Comparing methods with experiment: formation energy

monoclinic Cu6Sn5. Measurements give -77.4 kJ/mol, or -0.07293 eV/atom (formation enthalpy, η', 298 K). Calculations give -0.022 eV/atom with HSE, -0.014 eV/atom with GGA-PBE, 0.019 eV/atom with r²SCAN, -0.015 eV/atom with PBE0 and -0.04 eV/atom with LDA.

AuCu3-type UTl3. In the lab it is -60.2 kJ/mol, or -0.156 eV/atom (formation enthalpy, AuCu3 type, 298 K, dynamic differential calorimetry). Calculations give -0.044 eV/atom with r²SCAN.

sodalite (Na4Al3Si3O12Cl). In the lab it is -13458 kJ/mol for Na8Al6Si6O24Cl2, or -3.0322 eV/atom (formation enthalpy, sodalite, 298.15 K). Calculations give -2.94 eV/atom with r2SCAN+rVV10 and -2.919 eV/atom with r²SCAN.

Fe2B (I4/mcm). In the lab it is -71.2 kJ/mol, or -0.246 eV/atom (formation enthalpy, tetragonal), -71 kJ/mol, or -0.245 eV/atom (formation enthalpy), -71.13 kJ/mol, or -0.2457 eV/atom (formation enthalpy, 298 K) and -66.9 kJ/mol, or -0.231 eV per atom (formation enthalpy, at 298 K). Calculations give -0.296 eV/atom with MACE-MPA-0 (machine-learned potential), -0.375 eV/atom with GGA-PBEsol, -0.429 eV/atom with LDA, -0.397 eV/atom with SevenNet-0 (machine-learned potential) and -0.307 eV/atom with PET-OMat-S (machine-learned potential).